Calculated properties

With PET-OMAD-S (machine-learned potential), we obtain for Mg2Cd2BeTe5 (space group R3m) a bulk elastic modulus of 40 GPa.
With DFT-PBEsol, we obtain for Al1 Ga3 N2 Sb2 (space group R3m, no. 160) (remark: without LO-TO splitting) a top zone-centre optical mode of 647 cm-1.
With DFT-PBEsol, we obtain for chalcopyrite CuInSe2 (space group I-42d) (+0.8% uniaxial strain along [110]) a lowest zone-centre optic mode frequency (negative when imaginary) of 56.47 cm-1, a κl,avg (300 K) of 7.617 W m-1 K-1, a 300 K lattice thermal conductivity (LTC) transverse to the c axis of 7.586 W m-1 K-1, a phonon thermal conductivity along the c-axis at 300 K of 7.681 W m-1 K-1 and an isotopically pure lattice thermal conductivity κ_pure at 300 K, averaged over x, y and z of 7.678 W m-1 K-1. As measured, unstrained CuInSe2 (I-42d) has a thermal conductivity of 0.086 W/(cm K) (273 K). As measured, unstrained CuInSe2 (chalcopyrite, I-42d) has a thermal conductivity of 0.086 W/(cm K).
With DFT-PBEsol, we obtain for Se1 Te7 Zn8 (space group P-4m2, no. 115) a bulk elastic modulus of 52 GPa.
Calculations on Au1 Pd3 (space group I4/mmm, no. 139) (keeping the AuCu3 lattice) with DFT-PBEsol yield an electrical resistivity at 300 K of 5.0 μΩ·cm.
With DFT (r2SCAN), we obtain for Ba2 Li2 S4 Se1 Zr1 (space group C2/m, no. 12) an atomic volume of 24.5 Å³ per atom.
With SevenNet-0 (machine-learned potential), we obtain for Al1 In1 Ni2 Pt2 Ti2 (space group P-4m2, no. 115) (uniaxial strain ∥ [001]: +1%) an atomic volume of 15.0 Å³ per atom.
With PBEsol+D3(BJ), we obtain for Bi1 I1 S1 (space group P3m1, no. 156) a calculated energy gap of 1.70 eV. In the lab, Bi1 I1 S1 (Pnma) shows a band gap of 1.5 eV (powder, room-temperature diffuse reflectance).
Calculations on H2 I1 La1 (space group P-3m1, no. 164) (sheared by +5.4% between the [11-20] and [0001] axes) with PET-MAD-S 1.6+D3(BJ) (machine-learned potential) yield a ΔE vs. the undeformed cell of 1.518 meV atom⁻¹ and a shearing stress of 0.405 GPa.
With DFT-PBEsol, we obtain for Ga1 N2 S1 Ti4 (space group P-6m2, no. 187) (keeping the Ti4GaC2S lattice) an e-ph resistivity at 300 K (I ∥ ab) of 25.29 μΩ·cm, a c-axis resistivity due to electron-phonon scattering at 300 K of 65.92 μΩ·cm, a λ of 0.410 and a 300 K electron mean free path of 4.658 nm.
With TASK, we obtain for L12 NbIr3 (biaxially strained by +1.5% in the (001) plane) a density of states within about 0.2 eV of the Fermi energy of 0.342 states/eV per atom and an avg. Fermi velocity vF of 6.764 10⁵ m/s.
With DFT (r2SCAN), we obtain for tetragonal ZrOS (space group P4/nmm, no. 129) a calculated direct band gap of 1.188 eV.